Computed values

AuIrLa (P-6m2) | PET-OMat-S (machine-learned potential) | lowest optical phonon at the zone centre (negative if imaginary) 70.01 cm⁻¹
Y2Ni2GeSi (P-6m2) | MGGAC | density of states within about 0.2 eV of the Fermi level 0.931 states/eV per atom
Mn2Ta (I4/mmm) | DFT (r2SCAN) | volume 13.1 Å³/atom [measured: Mn2Ta (P63/mmc): volume = 13.26 Å³/atom (diffraction)]
ZnTi2Sb3 (P-4m2) | DFT (r2SCAN) | formation energy -0.37 eV/atom
AuRb4HCl2 (P2/m) | r²SCAN+D3(BJ)-ATM (remark: doubtful) | hole mass (harmonic mean over directions) 3.920 m_e
In5AsSb4 (Cm) | DFT (r2SCAN) | volume 33.8 Å³/atom
AuIrBa2N (P4/mmm) | DFT (r2SCAN) | lowest optical phonon at the zone centre (negative if imaginary) 34.14 cm⁻¹
InZnLaMg (F-43m) | r²SCAN+SOC | calculated band gap 0.00 eV
MgIn2Se4 (I422) | BEEF-vdW | volume 27.6 Å³/atom
ZnHg2CdS4 (I-42m) | hybrid DFT (HSE06) | volume 24.2 Å³/atom
silicon carbide (SiC) (C2/m), uniaxial strain ∥ [100]: -2.4% | PET-OMat-S (machine-learned potential) | lowest optical phonon at the zone centre (negative if imaginary) 208.9 cm⁻¹
AlInN2 (P3m1), under biaxial strain of +1% in the (11-20) plane | DD-PBE0 | calculated smallest direct gap 1.909 eV [measured: Al0.5In0.5N (alloy, wurtzite, P63mc): optical gap = 2.56 eV (film, sputtered on sapphire, degenerate n-type 10^20-10^21 cm-3, Burstein-Moss shifted)]
fluorine (F) (Cmce), P = 2 GPa | rVV10 (remark: without LO-TO splitting) | highest zone-center phonon 861 cm-1
MoGeSi (C2/c) | hybrid DFT (HSE06) | calculated band gap 0.00 eV
Ga5CuY (P4/mmm) | DFT (PBEsol) (remark: without LO-TO splitting) | highest zone-center phonon 228 cm-1
Sc5AgS8 (F-43m) | TASK | electron effective mass 0.73 m_e
V4I5Br3 (Cm) | DD-r²SCANH (remark: not the ground state) | largest spin moment on one atom 2.758 μB
Cd4SnSe5 (I-4), under biaxial strain of +1% in the (001) plane | PET-MAD-S 1.6 (machine-learned potential) | energy relative to the unstrained cell 0.550 meV/atom | mean in-plane stress, positive in tension 0.277 GPa
C2SiGe3 (Cm) | DFT (r2SCAN) | formation energy 0.44 eV/atom
PdSi2P3 (Imm2) | DFT (PBEsol) | longitudinal speed of sound in a polycrystal 6.721 km/s | transverse speed of sound in a polycrystal 3.578 km/s | elastic Debye temperature 453.1 K
lutetium hafnate pyrochlore | DFT (PBEsol) | static dielectric constant 57.5
GaAl2Zr (I4/mmm) | hybrid DFT (HSE06) | calculated band gap 0.00 eV
Li4OBr2 (I4/mmm), +2.25% uniaxial strain along [110], other dimensions held | PET-MAD-S 1.6 (machine-learned potential) (remark: without LO-TO splitting) | highest zone-center phonon 539 cm-1
ScSbO4 (Cmmm), uniaxial strain ∥ [010]: +1.6% | DFT (PBEsol) (remark: without LO-TO splitting) | highest zone-center phonon 750 cm-1
Cs2SrMg2S4 (C2/m), +1.6% biaxial strain in the (001) plane, other dimensions held | DD-PBE0 | calculated smallest direct gap 4.584 eV
CuLaS2 (P3m1), [0001]–[1-100] shear strain: +0.75% | DFT (r2SCAN) | energy relative to the unstrained cell 0.086 meV/atom | shear stress 0.164 GPa
HfCoGe2Si2 (R3m) | hybrid DFT (HSE06) | formation energy -0.24 eV/atom
Co2TiP2 (P-3m1) | DFT (LDA) | density of states within about 0.2 eV of the Fermi level 0.769 states/eV per atom
Cu2TiCaGe (I-4m2), keeping the CaTiIr2Ge lattice | revTPSS | density of states within about 0.2 eV of the Fermi level 0.554 states/eV per atom
CuNaC2 (P4/mmm) | DFT (PBEsol) | volume 17.0 Å³/atom
TiZr2Mg (P4/mmm) | DFT (r2SCAN) | volume 21.6 Å³/atom
beta-barium hexafluorozirconate, under biaxial strain of +3% in the (001) plane | DFT (PBEsol) | lowest optical phonon at the zone centre (negative if imaginary) 36.09 cm⁻¹